First-principles data

With PBE, we obtain for SrMgSeTe (R3m, No. 160) (remark: without LO-TO splitting) a highest Γ-point phonon frequency of 227 cm-1. Calculations on SbTaCl8 (P2, No. 3) with PET-OMAD-S+D3(BJ) (machine-learned potential) (remark: without LO-TO splitting) yield a highest Γ-point phonon frequency of 395 cm-1. Calculations on wurtzite AlAs (biaxially strained by +1% in the (0001) plane) with GFN1-xTB (tight binding) (remark: without LO-TO splitting) yield a highest Γ-point phonon frequency of 339 cm-1. Experiment gives unstrained AlAs (zinc blende, F-43m) a highest zone-centre phonon of 363 cm⁻¹ (Raman). Calculations on Pb2Zn2S3Se (P3m1, No. 156) with MACE-MPA-0 (machine-learned potential) (remark: without LO-TO splitting) yield a highest Γ-point phonon frequency of 295 cm-1. With r²SCAN, we obtain for Rb2Sn2O3 (R-3m) (remark: without LO-TO splitting) a highest Γ-point phonon frequency of 696 cm-1. With PBE, we obtain for half-Heusler AuMnSn (remark: without LO-TO splitting) a highest Γ-point phonon frequency of 151 cm-1. With PBEsol, we obtain for Cd2SnGeO6 (R3) (remark: without LO-TO splitting) a highest Γ-point phonon frequency of 704 cm-1. Calculations on Ag2BiGaO4 (P-3m1) with PBEsol (remark: without LO-TO splitting) yield a highest Γ-point phonon frequency of 626 cm-1. With PET-OMAD-S (machine-learned potential), we obtain for B3V3N8 (P-6) (remark: without LO-TO splitting) a highest Γ-point phonon frequency of 1027 cm-1. Calculations on SnCSi (Cm, No. 8) with PET-OMAD-S (machine-learned potential) (remark: without LO-TO splitting) yield a highest Γ-point phonon frequency of 978 cm-1. Calculations on ZrCl4 (C2/c, No. 15) with PBE+D3(BJ) (remark: without LO-TO splitting) yield a highest Γ-point phonon frequency of 390 cm-1. Calculations on Cu7AuIn4 (P2/m, No. 10) with MACE-MPA-0 (machine-learned potential) (remark: without LO-TO splitting) yield a highest Γ-point phonon frequency of 189 cm-1.